{"formula": "hexagonal MoP", "case": "(0001)-plane biaxial strain: -1.6%", "xc": "PBE", "density of states within about 0.2 eV of the Fermi level [states/eV per atom]": 0.370, "mean Fermi velocity [10⁵ m/s]": 6.472, "energy relative to the unstrained cell [meV/atom]": 9.177, "mean in-plane stress, positive in tension [GPa]": -6.283}
{"formula": "L10 FePt", "sg": "P4/mmm", "case": "at 20 GPa", "xc": "WC", "density of states within about 0.2 eV of the Fermi level [states/eV per atom]": 0.617, "mean Fermi velocity [10⁵ m/s]": 5.337, "spin polarisation near the Fermi level [%]": -30.15, "largest spin moment on one atom [μB]": 2.857, "lab value": "FePt (P4/mmm): ordered moment 2.8 μB (for Fe, by neutron diffraction, on a bulk sample)"}
{"formula": "AlAsGaN", "sg": "P3m1, no. 156", "xc": "PBE", "density of states within about 0.2 eV of the Fermi level [states/eV per atom]": 0.133}
{"formula": "NbO6Sr2Zr", "sg": "P4/mmm, no. 123", "xc": "PBEsol", "density of states within about 0.2 eV of the Fermi level [states/eV per atom]": 0.215}
{"formula": "Al2C3Zr5", "sg": "R-3m, no. 166", "case": "-2.4% uniaxial deformation along [0001]", "xc": "SCAN", "density of states within about 0.2 eV of the Fermi level [states/eV per atom]": 0.254, "energy relative to the unstrained cell [meV/atom]": 7.105, "uniaxial stress, positive in tension [GPa]": -5.743}
{"formula": "InB3N2As2", "sg": "P3m1", "case": "on the lattice of GaB3N2As2", "xc": "SCAN", "density of states within about 0.2 eV of the Fermi level [states/eV per atom]": 0.152}
{"formula": "TiAl3-type Ga3Nb", "case": "at 10 GPa", "xc": "PBEsol", "density of states within about 0.2 eV of the Fermi level [states/eV per atom]": 0.147}
{"formula": "In2GaSb3", "sg": "P3m1", "case": "+2% biaxial strain in the (0001) plane", "xc": "PBEsol", "remark": "doubtful", "density of states within about 0.2 eV of the Fermi level [states/eV per atom]": 0.044}
{"formula": "Mn2FeNi3", "sg": "Pmmm", "case": "+2.25% shear strain between [010] and [100]", "xc": "RPBE", "density of states within about 0.2 eV of the Fermi level [states/eV per atom]": 0.764, "spin polarisation near the Fermi level [%]": -38.21, "largest spin moment on one atom [μB]": 3.301}
{"formula": "Nb2PdS6", "case": "freestanding sheet, in-plane strain: -2%, biaxial", "xc": "PBEsol", "density of states within about 0.2 eV of the Fermi level [states/eV per atom]": 0.166, "energy relative to the unstrained cell [meV/atom]": 10.28, "mean in-plane stress, positive in tension [N/m]": -2.402}
{"formula": "CoCuFePd", "sg": "Pmmm, no. 47", "xc": "PBE", "density of states within about 0.2 eV of the Fermi level [states/eV per atom]": 0.799, "mean Fermi velocity [10⁵ m/s]": 2.966, "spin polarisation near the Fermi level [%]": -60.70, "largest spin moment on one atom [μB]": 2.938}
{"formula": "NbSi4Ti2Zr", "sg": "Pmmm, no. 47", "xc": "BLYP", "density of states within about 0.2 eV of the Fermi level [states/eV per atom]": 0.573}